Simulation summary

| Compound | Space group | Case | Theory | Remark | Result | observed |
|---|---|---|---|---|---|---|
| MgSiO3 perovskite | - | - | HSE06 hybrid DFT | - | calculated minimum direct band gap 8.04 eV | MgSiO3 (enstatite, Pbca): band gap = 8.8 eV (300 K, normal-incidence specular reflectance) |
| Mg2FeWO6 | P1 | - | r2SCAN+U | - | maximum local magnetic moment 3.87 μ_B; μ_0M_s 0.00 T; energy of the lowest non-ferromagnetic order relative to the ferromagnetic state -106.4 meV per magnetic atom | - |
| monoclinic Al4AsP3 | Pm, monoclinic | - | HSEsol | - | formation energy per atom -0.68 eV per atom | - |
| cubic MgCdS2 | P2_13, cubic | - | r2SCAN meta-GGA | - | net magnetic moment μ 0.00 μB/atom | - |
| orthorhombic Sr2Sn | Pnma, orthorhombic | - | r2SCAN meta-GGA | - | calculated minimum direct band gap 0.52 eV | - |
| tetragonal Ta3Ni6C2 | I4/mmm, tetragonal | - | r2SCAN meta-GGA | - | volume 11.6 Å^3/atom | - |
| tetragonal HfONH | P-42_1m, tetragonal | - | r2SCAN+D4 | - | formation energy per atom -2.05 eV per atom | - |
| K2PdSe2 | Immm | - | r2SCAN meta-GGA | - | calculated density 4.20 g cm⁻³; E_compound − E_competing phases -54 meV/atom; cohesive energy of the solid 3.23 eV per atom | - |
| tetragonal CoF3 | I4_1/a, tetragonal | - | a study of an altermagnet's splitting in HSE06 (with r2SCAN+U's k-mesh correction) | - | average altermagnetic spin splitting (HSE06) 0.054 eV | - |
| orthorhombic Gd2SnS5 | Pbam, orthorhombic | - | DFT (PBE) | - | formation energy per atom -1.45 eV per atom | - |
| TaRe2Al | Fm-3m | - | r2SCAN meta-GGA | - | volume 15.2 Å^3/atom | - |
| cubic K2NaPuF6 | Fm-3m, cubic | - | r2SCAN meta-GGA | the magnetic order is undecided | maximum local magnetic moment 4.33 μ_B; μ_0M_s 0.33 T; energy of the lowest non-ferromagnetic order relative to the ferromagnetic state 0.0 meV per magnetic atom | - |
| rutile PtO2 | P42/mnm | - | HSE06+D3 | - | calculated band-gap energy 0.74 eV | PtO2 (P-3m1): band gap = 1.8 eV (nanostructure, quoted from Jin et al.) |
| orthorhombic La2Y4NiAl2 | Immm, orthorhombic | - | r2SCAN meta-GGA | - | calculated density 4.88 g cm⁻³; cohesive energy of the solid 4.29 eV per atom; density of states at the Fermi level 0.764 per eV per atom | - |
| orthorhombic GdNiSi | Pnma, orthorhombic | - | DFT (PBE) | - | maximum local magnetic moment 6.95 μ_B; μ_0M_s 0.00 T; absolute DOS spin polarization at E_F 0.0 %; energy of the lowest non-ferromagnetic order relative to the ferromagnetic state -5 meV per magnetic atom | - |
| monoclinic CuCdBS3 | Cm, monoclinic | - | HSEsol | - | calculated band-gap energy 2.74 eV | - |
| ScZrIn2 | P4/mmm | - | r2SCAN meta-GGA | - | volume 22.1 Å^3/atom | - |
| orthorhombic SbAsCl2F6 | Pmmn, orthorhombic | - | r2SCAN+D4 | - | calculated band-gap energy 3.95 eV | - |
| Na2NiFeO4 | P2/c | - | r2SCAN meta-GGA | - | calculated density 4.60 g cm⁻³; E_compound − E_competing phases 41 meV/atom; cohesive energy of the solid 4.41 eV per atom | - |
| monoclinic MnB3 | C2/m, monoclinic | nonmagnetic calculation | r2SCAN meta-GGA | - | formation energy per atom -0.24 eV per atom | - |
| CdI2-type FeBr2 | P-3m1, trigonal | - | r2SCAN+rVV10 | - | calculated density 4.79 g cm⁻³; E_compound − E_competing phases -69 meV/atom; cohesive energy of the solid 3.33 eV per atom | density = 4.64 g/cm³ (CdI2 type), cohesive energy = 3.09 eV per atom (heats of formation) |
| monoclinic Zr6O | C2/m, monoclinic | - | r2SCAN meta-GGA | - | calculated density 6.55 g cm⁻³; cohesive energy of the solid 6.09 eV per atom; density of states at the Fermi level 0.977 per eV per atom | - |
| orthorhombic HfMnSb | Pnma, orthorhombic | - | r2SCAN meta-GGA | - | maximum local magnetic moment 3.37 μ_B; μ_0M_s 0.00 T; absolute DOS spin polarization at E_F 0.0 %; energy of the lowest non-ferromagnetic order relative to the ferromagnetic state -45 meV per magnetic atom | - |
| monoclinic CuNiO2 | C2/m, monoclinic | - | r2SCAN+U | - | maximum local magnetic moment 1.63 μ_B; energy of the lowest non-ferromagnetic order relative to the ferromagnetic state -69.7 meV per magnetic atom | - |
| hexagonal CaLaNi8C2 | P6/mmm, hexagonal | - | r2SCAN meta-GGA | - | volume 12.3 Å^3/atom | - |
| tetragonal Ca2EuSbN | P4/mmm, tetragonal | - | r2SCAN meta-GGA | - | maximum local magnetic moment 6.63 μ_B; μ_0M_s 0.68 T; absolute DOS spin polarization at E_F 86 %; energy of the lowest non-ferromagnetic order relative to the ferromagnetic state 5.5 meV per magnetic atom | - |
| Ca3Fe2O5Br2 | Cmmm | - | r2SCAN+rVV10 | - | maximum local magnetic moment 3.58 μ_B; μ_0M_s 0.00 T; energy of the lowest non-ferromagnetic order relative to the ferromagnetic state -364 meV per magnetic atom | - |
| tetragonal Th2Os2In | P4/mbm, tetragonal | - | r2SCAN meta-GGA | - | formation energy per atom -0.28 eV per atom | - |
| CaMgCoH5 | P4/nmm | - | r2SCAN meta-GGA | - | net magnetic moment μ 0.00 μB/atom | - |
| monoclinic NaHfI5 | C2, monoclinic | - | r2SCAN meta-GGA | - | calculated density 4.80 g cm⁻³; E_compound − E_competing phases 25 meV/atom; cohesive energy of the solid 3.12 eV per atom | - |
| rhombohedral CuMgI3 | R-3m, rhombohedral | - | HSE06 hybrid DFT | - | calculated minimum direct band gap 3.29 eV | - |
| trigonal KLi2NbO4 | P3_121, trigonal | - | r2SCANh | - | calculated band-gap energy 6.00 eV | - |